First-principles data

1. spinel MnFe2O4 (Fd-3m): r2SCAN+U V/N 11 Å³ per atom [expt.: volume = 10.96 Å³/atom (diffraction)]
2. CuMo2Te2I (P-6m2): r²SCAN magnetic moment 0.0 Bohr magnetons per atom